{"compound": "Hf2InC MAX phase", "space_group": "P63/mmc", "method": "GGA-PBEsol", "a-axis lattice constant [Å]": 3.287, "length of lattice vector c [Å]": 14.70, "experimental value": "a = 3.31 Å (powder, X-ray diffraction)"}
{"compound": "Sn2Si4C5Ge", "space_group": "Cm", "method": "r²SCAN", "a-axis lattice constant [Å]": 17.75, "b-axis length [Å]": 3.245, "length of lattice vector c [Å]": 5.967, "ρ [g/cm3]": 4.938, "mean nearest-neighbour distance [Å]": 1.991, "β angle of the conventional unit cell [°]": 109.3}
{"compound": "zinc aluminum indium selenide (ZnAlInSe4)", "space_group": "#82", "method": "r²SCAN", "a-axis lattice constant [Å]": 5.592, "length of lattice vector c [Å]": 11.50}
{"compound": "CdI2-type MgI2", "system": "selenium-on-iodine substitution (Se_I), 1/18 substitution", "method": "r2SCAN+D3(BJ)", "a-axis lattice constant [Å]": 4.151, "length of lattice vector c [Å]": 6.852, "average distance from the dopant site to its 3 nearest neighbors [Å]": 2.646, "relative variation of the volume per atom [%]": -0.621}